DFT results

Formula; Space group; experiment; Theory; Remark; Band gap by HSE06 [eV]
C2 Eu1 Mg1 O6; R32; -; HSE06 hybrid DFT; -; 3.38
Cs2CuAuS2; C2/m; -; HSE06 hybrid DFT; -; 2.61
MgNi2Co2O5; R-3m; -; HSE06 hybrid DFT; -; 3.91
Rb2AgFeCl6 (rubidium silver iron chloride); R3m; -; HSE06 hybrid DFT; -; 0.00
CsCoO2 (cesium cobalt oxide); Pna21; -; HSE06 hybrid DFT; -; 3.17
TlAuS2 (thallium gold sulfide); P4/mbm; -; HSE06 hybrid DFT; -; 0.31
CsMnO2; I-42d; -; HSE06 hybrid DFT; -; 0.00
beta-manganese pyrovanadate; C2/m; band gap = 1.75 eV (beta, monoclinic thortveitite-like, powder, UV-vis diffuse reflectance); HSE06 hybrid DFT; -; 2.18
Cs18 Cu7 O8 Te5; P1; -; HSE06 hybrid DFT; -; 1.00
manganese dioxide; Pa-3; MnO2 (β): band gap = 0.26 eV (thermal gap from intrinsic conduction, intrinsic conductivity vs temperature); HSE06 hybrid DFT; -; 3.47
Ca2Ni3F12 (calcium nickel fluoride); R-3; -; HSE06 hybrid DFT; -; 2.29
TbS2; P21/c; -; HSE06 hybrid DFT; 4f levels left out; 0.96
Cl1 Co2 Cs1 F5; Ima2; -; HSE06 hybrid DFT; -; 1.13
KSrTiOsO6; F-43m; -; HSE06 hybrid DFT; -; 0.73
α-manganese(II) telluride; P63/mmc; band gap = 1.3 eV (roughly, an indirect gap, at liquid-helium temperature, on a bulk sample); HSE06 hybrid DFT; -; 1.32
Rb3CuCl5 (rubidium copper chloride); C2/c; -; HSE06 hybrid DFT; -; 1.89